DFT results

Ag2BaMgSi [I-4m2, No. 119]
functional: PET-MAD-S 1.6 (machine-learned potential)
cell volume per atom: 23.7 Å³ per atom

CdPb3Sn2S6 [Pm], at 6 GPa
functional: SOGGA
cell volume per atom: 21.9 Å³ per atom

AgBaS2ScSe [Cmcm, No. 63], under 2 GPa
functional: DFT (PBEsol)
cell volume per atom: 22.2 Å³ per atom

In6Ir [P4/mmm, No. 123], +3% (110) biaxial strain
functional: DFT (PBEsol)
cell volume per atom: 24.1 Å³ per atom

CoMn2MoO6 [R3, No. 146]
functional: DFT (PBEsol)
cell volume per atom: 9.2 Å³ per atom

AsLiSe2 [R3m, No. 160]
functional: DFT-LDA
cell volume per atom: 20.0 Å³ per atom
measured: AsLiSe2 (Cc): volume = 21.74 Å³/atom (100 K, diffraction)

Cr3Si-type PtTi3
functional: HSEsol+SOC
cell volume per atom: 15.3 Å³ per atom
measured: volume = 15.91 Å³/atom (diffraction)

Cu2GeMgSe4 [I-4, No. 82]
functional: B1WC
cell volume per atom: 22.2 Å³ per atom